First-principles data

[DFT (PBEsol)] trigonal Mg7HgS6Se2 in P3m1: volume = 23.8 Å³ per atom
[DFT (LDA)] Mg2NiSe4 in Imma: volume = 21.3 Å³ per atom
[DFT (r2SCAN)] Hf4AuIn3 in I4/mmm: volume = 20.6 Å³ per atom
[SevenNet-l3i5 (machine-learned potential)] monoclinic WTiZr2N4 in C2/m: volume = 11.2 Å³ per atom
[DFT (r2SCAN)] HfNb11 in Immm: volume = 18.3 Å³ per atom
[DFT (r2SCAN)] tetragonal FeTlAg2S4 in I-4: volume = 23.3 Å³ per atom
[DFT (r2SCAN)] rhombohedral Ga5N2PAs2 in R3m, (0001) plane strained biaxially by -2.4%: volume = 16.8 Å³ per atom
[DFT (r2SCAN)] tetragonal AlAuAg2 in P4/mmm: volume = 16.8 Å³ per atom
[MS-PBEl] orthorhombic InSb in Cmcm, (100) plane strained biaxially by +1%: volume = 28.5 Å³ per atom; vs lab value: unstrained InSb (F-43m): volume = 33.85 Å³/atom (diffraction)
[DFT (r2SCAN)] cubic Nb2Sc2O7 in Fd-3m: volume = 11.2 Å³ per atom
[DFT (LDA)] hexagonal Kr in P63/mmc: volume = 37.8 Å³ per atom
[DFT (LDA)] monoclinic Ag8ZrHf in C2/m: volume = 16.9 Å³ per atom